DFT results

Gd2Pd6In (space group P-3m1), +1.5% uniaxial deformation along [0001] by GGA-PBEsol → cell length a 5.634 Å, lattice parameter c 6.093 Å, density 10.59 g cm⁻³, average distance from each atom to its closest neighbor 2.679 Å, smallest first-neighbour distance of gadolinium 2.929 Å, largest Gd–ligand distance in the first coordination shell 3.515 Å
scandium oxybromide (ScOBr) (space group Pmmn) by r2SCAN+D3(BJ) → cell length a 3.546 Å, b 3.937 Å, lattice parameter c 8.671 Å, density 3.865 g cm⁻³, average distance from each atom to its closest neighbor 2.265 Å [observed: a = 3.551, b = 3.954, c = 8.7 Å (on the paper's own axes)]
Zn2Gd (space group Fd-3m) by GGA-PBEsol → cell length a 7.626 Å, density 8.626 g cm⁻³, average distance from each atom to its closest neighbor 2.851 Å, smallest first-neighbour distance of zinc 2.696 Å, largest Zn–ligand distance in the first coordination shell 2.696 Å
ordered Cd0.125Mg0.875S0.75Se0.25 (space group P3m1), +1% equibiaxial strain in (0001) by HSE06 → cell length a 4.113 Å, lattice parameter c 26.38 Å, density 2.719 g cm⁻³, average distance from each atom to its closest neighbor 2.474 Å, smallest first-neighbour distance of cadmium 2.537 Å, largest Cd–ligand distance in the first coordination shell 2.556 Å
Ta2Nb4As3Bi3 (space group Cm), +3% equibiaxial strain in (100) by r²SCAN → cell length a 12.57 Å, b 3.717 Å, lattice parameter c 11.22 Å, density 10.52 g cm⁻³, average distance from each atom to its closest neighbor 2.717 Å, smallest first-neighbour distance of niobium 2.627 Å
ordered Sn0.5Ge0.3Si0.2 (space group Imm2) by r²SCAN → cell length a 4.284 Å, b 4.298 Å, lattice parameter c 30.53 Å, density 5.126 g cm⁻³, average distance from each atom to its closest neighbor 2.590 Å
PbSi6CGe6 (space group Cm), -1% biaxial strain in the (001) plane by r²SCAN → cell length a 16.63 Å, b 3.805 Å, lattice parameter c 9.546 Å, density 4.875 g cm⁻³, average distance from each atom to its closest neighbor 2.276 Å, smallest first-neighbour distance of silicon 1.935 Å
Ag2Al (space group Cmmm), +1% uniaxial deformation along [010] by r²SCAN → cell length a 4.216 Å, b 12.60 Å, lattice parameter c 3.720 Å, density 8.156 g cm⁻³, average distance from each atom to its closest neighbor 2.776 Å, smallest first-neighbour distance of aluminum 2.763 Å [observed: unstrained Ag2Al (Mg type (hP2), P63/mmc): density = 8.12 g/cm³]
Ti3V3MoCo (space group R-3) by r²SCAN → cell length a 6.783 Å, lattice parameter c 17.26 Å, density 6.537 g cm⁻³, average distance from each atom to its closest neighbor 2.424 Å
CaNiSn (space group P4/nmm), +2% uniaxial deformation along [001] by r²SCAN → cell length a 4.431 Å, lattice parameter c 6.940 Å, density 5.302 g cm⁻³, average distance from each atom to its closest neighbor 2.749 Å, smallest first-neighbour distance of calcium 3.087 Å, largest Ca–ligand distance in the first coordination shell 3.472 Å
Cs2NaMnH6 (space group P-3m1), -1.5% equibiaxial strain in (0001) by GGA-PBEsol → cell length a 6.082 Å, lattice parameter c 5.596 Å, density 3.240 g cm⁻³, average distance from each atom to its closest neighbor 2.000 Å, smallest first-neighbour distance of cesium 3.024 Å, largest Cs–ligand distance in the first coordination shell 3.074 Å
SrPdCu4 (space group P-6m2) by r²SCAN → cell length a 5.234 Å, lattice parameter c 4.112 Å, density 7.627 g cm⁻³, average distance from each atom to its closest neighbor 2.618 Å
Mg2Au2Ga (space group Immm), +2% equibiaxial strain in (010) by r²SCAN → cell length a 4.344 Å, b 5.493 Å, lattice parameter c 8.029 Å, density 8.881 g cm⁻³, average distance from each atom to its closest neighbor 2.701 Å, smallest first-neighbour distance of magnesium 2.865 Å
W2Ir4CuNi (space group P4/nmm), +3% biaxial strain in the (001) plane by r²SCAN → cell length a 4.008 Å, lattice parameter c 14.20 Å, density 18.32 g cm⁻³, average distance from each atom to its closest neighbor 2.675 Å, smallest first-neighbour distance of nickel 2.675 Å, largest Ni–ligand distance in the first coordination shell 2.834 Å
Ag9Cu (space group C2/m) by r²SCAN → cell length a 20.28 Å, b 2.865 Å, lattice parameter c 5.831 Å, density 10.24 g cm⁻³, average distance from each atom to its closest neighbor 2.816 Å, angle β between the conventional lattice vectors a and c 98.30 deg
Ba2MgAgAl4 (space group C2/m), -1.6% uniaxial deformation along [010] by r²SCAN → cell length a 12.88 Å, b 4.465 Å, lattice parameter c 8.118 Å, density 3.774 g cm⁻³, average distance from each atom to its closest neighbor 2.899 Å, avg. transverse strain εT 0.420 %
ordered In0.75Ga0.25Se0.75S0.25 (space group Cm) by HSE06+D3 → cell length a 17.02 Å, b 3.914 Å, lattice parameter c 6.794 Å, density 5.054 g cm⁻³, average distance from each atom to its closest neighbor 2.526 Å, angle β between the conventional lattice vectors a and c 97.20 deg
ruthenium monoboride (RuB) (space group P-6m2), under 6 GPa by r²SCAN → cell length a 2.840 Å, lattice parameter c 2.834 Å, density 9.382 g cm⁻³, average distance from each atom to its closest neighbor 2.167 Å, smallest first-neighbour distance of boron 2.167 Å, largest B–ligand distance in the first coordination shell 2.167 Å [observed: RuB (P-6m2) at ambient pressure: a = 2.851, c = 2.855 Å (experimental value quoted from the source's ref. 10)]
Al3B5N5P3 (space group P3m1) by r2SCAN+D3(BJ) → cell length a 2.738 Å, lattice parameter c 25.79 Å, density 2.955 g cm⁻³, average distance from each atom to its closest neighbor 1.836 Å
C18H16Cl2N4O2S2 (space group P-1) by HSE06+D3 → cell length a 6.016 Å, b 8.712 Å, lattice parameter c 9.290 Å, density 1.559 g cm⁻³, average distance from each atom to its closest neighbor 1.179 Å [observed: a = 6.01, b = 8.79, c = 9.26 Å (single crystal, 300 K, single-crystal X-ray diffraction, on the paper's own axes)]
La2FeZnO6 (space group R-3) by r²SCAN → cell length a 5.574 Å, lattice parameter c 13.31 Å, density 6.886 g cm⁻³, average distance from each atom to its closest neighbor 2.041 Å
hafnium triselenide (HfSe3) (space group P2_1/m), +2% uniaxial deformation along [100] by HSE06+D3 → cell length a 5.474 Å, b 3.701 Å, lattice parameter c 9.580 Å, density 7.165 g cm⁻³, average distance from each atom to its closest neighbor 2.517 Å, smallest first-neighbour distance of selenium 2.344 Å [observed: HfSe3 (P21/m): a = 5.379 Å (295 K, powder X-ray diffraction, on the paper's own axes)]
MnFe7 (space group I4/mmm) by GGA-PBEsol → cell length a 3.941 Å, lattice parameter c 11.12 Å, density 8.577 g cm⁻³, average distance from each atom to its closest neighbor 2.407 Å, smallest first-neighbour distance of iron 2.403 Å, largest Fe–ligand distance in the first coordination shell 2.422 Å
zinc silicate phase II by GGA-PBEsol → cell length a 7.033 Å, lattice parameter c 6.437 Å, density 4.648 g cm⁻³, average distance from each atom to its closest neighbor 1.737 Å, smallest first-neighbour distance of zinc 1.960 Å, largest Zn–ligand distance in the first coordination shell 1.964 Å [observed: a = 7.007, c = 6.464 Å (diffraction structure refinement); Zn2SiO4 (willemite, R-3): density = 4 g/cm³ (specific gravity)]